Simulation summary

At the r²SCAN level, CuNa2S4Sb (I-42m) (remark: doubtful) shows a directional harmonic mean hole mass ⟨1/mh*⟩⁻¹ of 0.968 m₀.
According to r²SCAN, Hg9Mg2PbS6Te6 (Cm) has a ΔHf of -0.33 eV per atom.
According to PBEsol, KLaO6Sn2 (I-42m) (biaxial ε∥ = -2%, (001) plane) (remark: doubtful) has a directional harmonic mean hole mass ⟨1/mh*⟩⁻¹ of 1.388 m₀.
According to PBEsol+D3, ordered GaTe0.25Se0.75 (R3m) (remark: doubtful: it includes the strain energy of another functional's geometry) has a ΔHf of -0.50 eV per atom.
According to PBEsol, LiO3Ta (R-3c) has a V/N of 10.6 Å^3/atom. Experimentally, LiO3Ta (R3c) has a volume of 10.57 Å³/atom (293 K, diffraction).
According to GFN1-xTB (tight binding), SnGe4C7 (P3m1) (remark: without LO-TO splitting) has a highest optical phonon frequency at Γ of 1163 cm⁻¹.
According to rigid-ion Morse (force field), Ba3GeO5 (P-43m) (remark: without LO-TO splitting) has a highest optical phonon frequency at Γ of 878 cm⁻¹.
At the rSCAN level, full-Heusler LuNi2Sn (lattice parameters set to UNi2Sn values) shows a DOS within ~0.2 eV of EF of 0.624 states/eV per atom, an avg. Fermi velocity vF of 4.094 10⁵ m/s and a highest spin moment of any atom of 0.000 μ_B.
According to rMS-RPBEl, C3SiTi8 (R-3m) has a R(589 nm) of 48.47 %, a real refractive index (589 nm) of 2.857, an imaginary part of the refractive index at 589 nm of 2.702, a real refractive index (193 nm) of 1.438 and an imaginary part of the refractive index at 193 nm of 2.436.
According to r²SCAN, In5N4Sb (R3m) has a ρ_calc of 6.520 g/cm³, an average nearest-neighbor distance of 2.230 Å, an a-axis length of 3.488 Å, a lattice constant c of 54.52 Å and an average Sb-site bond length (4 nearest neighbors) of 3.335 Å.
According to r²SCAN, Ni3Rh4 (Cm) (at 2.5 GPa) has a maximum first-shell bond length around nickel of 2.684 Å and a ΔV/V0 of -1.029 %.
According to r²SCAN, Pb3Cd2S5 (I4/mmm) (-1.5% biaxial strain in the (100) plane) has a directional harmonic mean hole mass ⟨1/mh*⟩⁻¹ of 0.262 m₀, an E(ε) − E(0) of 3.898 meV per atom and an average of the two in-plane principal stresses (tension taken as positive) of -1.755 GPa.